Formula; Symmetry; Case; Theory; Remark; Result; lab value
Al2PAs; R3m; +3% biaxial strain in the (0001) plane; GGA-PBEsol; -; "a-axis length 4.060 Å; lattice constant c 19.02 Å; calculated density 2.934 g/cc; average nearest-neighbour interatomic distance 2.414 Å; shortest P–X distance (X in the first shell) 2.374 Å; distance from phosphorus to the furthest atom in its first coordination sphere 2.446 Å"; -
C40 TaSi2; -; -; DFT-LDA; -; near-Fermi-level density of states (DOS, window half-width ≈ 0.2 eV) 0.364 states/eV per atom; -
Mn4Ir3RhSi4; Pm; -; PET-OMat-S (machine-learned potential); -; bulk modulus 152 GPa; -
Mg2CrB6; P6/mmm, No. 191; -; PET-OMat-S (machine-learned potential); -; minimum optical phonon frequency ω_min at the Γ point (imaginary modes negative) 139.8 cm⁻¹; -
SrAl2HfO6; R32, No. 155; -; DFT-LDA; doubtful: it includes the strain energy of another functional's geometry; ΔEf -3.40 eV/atom; -
PbSi5N8; R-3m, No. 166; -; GFN1-xTB (tight binding); -; volume per atom 9.8 Å^3/atom; -
Ba2SrTi3O9; P4mm; +1.6% biaxial strain in the (001) plane, other dimensions held; rigid-ion Morse (force field); doubtful; "E(ε) − E(0) 6.937 meV/atom; mean in-plane stress (negative in compression) 5.290 GPa"; -
zinc-blende SiGe; F-43m; +1.6% biaxial strain in the (110) plane, other dimensions held; GGA-PBEsol; -; minimum optical phonon frequency ω_min at the Γ point (imaginary modes negative) 390.1 cm⁻¹; -
MoFePtNi; P4mm; -; GGA-PBEsol; doubtful: it includes the strain energy of another functional's geometry; ΔEf -0.10 eV/atom; -
ScAlN2; P-6m2; on the lattice of InAlN2; GGA-PBEsol; -; electron effective mass m* 0.22 mₑ; -
Sr2HfSnO6; C2/m; at 3 GPa; optB88-vdW; doubtful; electron effective mass m* 0.41 mₑ; -
WMoS4; -; sheet, +6% uniaxial strain in its plane, at right angles to a shortest lattice vector; GGA-PBEsol; -; electron affinity 4.39 eV; -
Rb4GeS4; P-43m, No. 215; -3% (001) biaxial strain; GGA-PBEsol; -; volume per atom 30.1 Å^3/atom; -
YTaSe2Te2; P-6m2, No. 187; -; DFT-LDA; -; near-Fermi-level density of states (DOS, window half-width ≈ 0.4 eV) 0.850 states/eV per atom; -
P2Se3; P21/c, No. 14; +2.4% [100] uniaxial strain; revPBE+D3(BJ); -; calculated min. direct gap 0.929 eV; -
ZrTi2GeO8; P2, No. 3; -1.5% [010] uniaxial strain; DFT-LDA; -; volume per atom 11.5 Å^3/atom; -
Ti2Si3C5; R3m, No. 160; +0.8% [1-100] uniaxial strain; GGA-PBEsol; -; "E(ε) − E(0) 0.699 meV/atom; σ (uniaxial, tension positive) 2.531 GPa"; -
InGa2N3; P3m1, No. 156; -; PET-OMat-S (machine-learned potential); -; volume per atom 13.2 Å^3/atom; -
RbBr2F; P4/mmm; -; GGA-PBEsol; -; volume per atom 29.3 Å^3/atom; -
calcite-type MgCO3; -; +3% (0001) biaxial strain; GW (G0W0 from PBE); -; calculated E_gap 8.25 eV; -
PdPtNi6; P4/mmm, No. 123; -; EAM (force field); -; C44 99.23 GPa; -
NbSe2; -; nanosheet, under an in-plane biaxial strain of +2.4%; GFN1-xTB (tight binding); -; "near-Fermi-level density of states (DOS, window half-width ≈ 0.2 eV) 1.609 states/eV per atom; E(ε) − E(0) 6.563 meV/atom; avg. in-plane σ2D (tension > 0) 1.324 N/m"; -
CdAs2O6; P-31m, No. 162; -; RPBE; -; volume per atom 12.2 Å^3/atom; volume 10.91 Å³/atom (293 K, diffraction)
Ag2MgHgAs2S6; P1, No. 1; +0.75% [100] uniaxial strain; mBJ; -; electron effective mass m* 0.67 mₑ; -